Calculated properties

rhombohedral lanthanum ruthenium arsenide (LaRuAs<sub>2</sub>) (R-3m) | PET-MAD-S 1.6 (machine-learned potential) | elastic constant C44: 52.14 GPa | Poisson's ratio (Hill average): 0.324 | longitudinal speed of sound in a polycrystal: 4.123 km/s | transverse speed of sound in a polycrystal: 2.102 km/s | elastic Debye temperature: 256.8 K
trigonal Zr<sub>2</sub>HfC<sub>2</sub>N (P-3m1), using the Zr<sub>2</sub>NbC<sub>2</sub>N cell parameters | AM05 | density of states within about 0.2 eV of the Fermi level: 0.173 states/eV per atom
In3GaP4 (Pmm2) | PBEsol | volume: 24.0 Å³ per atom
rhombohedral MgZn<sub>4</sub>SeTe<sub>4</sub> (R3m), under 2 GPa pressure | PBEsol | volume: 26.7 Å³ per atom
tetragonal barium gold oxide (BaAu<sub>2</sub>O<sub>2</sub>) (I4<sub>1</sub>/amd) | PET-OMat-S (machine-learned potential) | lowest optical phonon at the zone centre (negative if imaginary): 46.55 cm⁻¹
rhombohedral In<sub>4</sub>Al<sub>3</sub>As<sub>2</sub>P<sub>5</sub> (R3m) | PBEsol (remark: without LO-TO splitting) | top optical phonon: 441 cm⁻¹
trigonal zinc niobium fluoride (ZnNbF<sub>6</sub>) (P312) | r2SCAN (remark: without LO-TO splitting) | top optical phonon: 615 cm⁻¹
orthorhombic strontium calcium nickel carbide (SrCaNi<sub>2</sub>C<sub>2</sub>) (Fmmm) | PBEsol | density of states within about 0.4 eV of the Fermi level: 0.452 states/eV per atom | shear modulus (Hill average): 41.33 GPa | Young's modulus (Hill average): 108.5 GPa | highest zone-centre vibration of the computed cell: 816.0 cm⁻¹ | energy of mixing from CaNiC and SrNiC in the P42/mmc structure: 10.36 meV/atom | Poisson's ratio (Hill average): 0.313
rhombohedral LaHBrI (R3m), under 0.5 GPa pressure | r2SCAN0 | calculated band gap: 5.42 eV
rhombohedral Mg<sub>2</sub>SeTe (R-3m), -2.4% (0001) biaxial strain, out-of-plane dimension fixed | r2SCAN | mean distance to the nearest neighbour: 2.778 Å | shortest distance from Mg to its first shell of neighbours: 2.745 Å | longest distance from Mg to its first shell of neighbours: 2.878 Å
HfRuCoAl (F-43m) | HSE06 (remark: doubtful) | calculated band gap: 0.59 eV
hexagonal LaSeF (P6<sub>3</sub>mc) | PBEsol | bulk modulus: 65 GPa
scheelite LuVO<sub>4</sub>, applied [100]–[001] shear of +1.5% | r2SCAN | lowest optical phonon at the zone centre (negative if imaginary): 113.2 cm⁻¹ | mean electronic relative permittivity: 4.845 | long-wavelength refractive index (mean over directions): 2.201
Hg2SeTe (R3m), +4.5% biaxial strain in the (11-20) plane | SG4 | lowest optical phonon at the zone centre (negative if imaginary): 19.92 cm⁻¹
cubic rubidium arsenide (Rb<sub>3</sub>As) (Fm-3m) | PET-OMAD-S (machine-learned potential) (remark: without LO-TO splitting) | top optical phonon: 89 cm⁻¹
trigonal Sn<sub>3</sub>S<sub>5</sub>Se (P31m) | rVV10 | hole mass (harmonic mean over directions): 0.665 m_e | shear modulus (Hill average): 19.99 GPa | Young's modulus (Hill average): 50.60 GPa | elastic constant C11: 110.4 GPa | elastic constant C12: 32.07 GPa
PtNi2Co3 (P4/mmm) | HSE06 (remark: doubtful: it relaxed to a cell whose proportions differ from the given one's by over 8%) | volume: 12.7 Å³ per atom
Ni2CuAl3 (P-3m1) | PBEsol | density: 6.016 g/cm³ | mean distance to the nearest neighbour: 2.478 Å | lattice constant a: 4.082 Å | lattice constant c: 5.011 Å | mean distance from the Ni site to its 8 nearest neighbours: 2.498 Å
rhombohedral In<sub>4</sub>SSe<sub>3</sub>Te<sub>2</sub> (R3m) | rVV10 | lowest optical phonon at the zone centre (negative if imaginary): -55.25 cm⁻¹
Ta5NbSi2 (P-4m2) | PBEsol | volume: 16.3 Å³ per atom
tetragonal CaMgScAg<sub>3</sub> intermetallic (I4/mmm) | HSE12s | calculated band gap: 0.00 eV
LaHfAs2 (R-3m) | r2SCAN+rVV10 | resistivity times mean free path, ρλ (in the basal plane): 16.82 10⁻¹⁶ Ω m² | resistivity times mean free path, ρλ (along c): 18.00 10⁻¹⁶ Ω m²
trigonal gallium aluminum phosphide (GaAl<sub>2</sub>P<sub>3</sub>) (P3m1), -3.6% (0001) biaxial strain | HSE06+BSE | refractive index at 589 nm with excitons: 3.214
tetragonal gold gallium selenide (AuGaSe<sub>2</sub>) (P4<sub>2</sub>/m), +2% (110) biaxial strain | r2SCAN | energy relative to the unstrained cell: 2.553 meV/atom | mean in-plane stress, positive in tension: 0.659 GPa
Zr2Ga (I4/mcm) | r2SCAN | volume: 20.4 Å³ per atom [expt.: volume = 20.39 Å³/atom (diffraction)]
Mg4IrAuSn2 (P-6m2) | rVV10 | volume: 20.9 Å³ per atom
orthorhombic TiAgZnAl intermetallic (Pmmm) | HSE06 (remark: doubtful: it relaxed to a cell whose proportions differ from the given one's by over 8%) | transverse speed of sound in a polycrystal: 2.382 km/s | elastic Debye temperature: 316.6 K
orthorhombic SiTe (Cmc2<sub>1</sub>) | r2SCAN+D3(BJ) | calculated smallest direct gap: 0.740 eV
monoclinic aluminum gallium titanium oxide (AlGa<sub>3</sub>TiO<sub>8</sub>) (Cm) | HSE06 | mean distance from Ga to its 4 nearest neighbours: 1.875 Å | mean distance from Al to its 4 nearest neighbours: 1.902 Å
NaRa2O6Br (Fm-3m), -0.5% biaxial strain in the (001) plane | HSE06 | volume: 14.4 Å³ per atom
Cs2ZnO2 (I4/mmm) | r2SCAN | energy of formation: -1.42 eV per atom
orthorhombic Ga<sub>5</sub>AlP<sub>4</sub>As<sub>2</sub> (Pmm2) | PET-OMat-S (machine-learned potential) | mean lattice thermal conductivity at 300 K: 23.68 W/(m K) | mean lattice thermal conductivity at 300 K with a single isotope of each element: 24.06 W/(m K)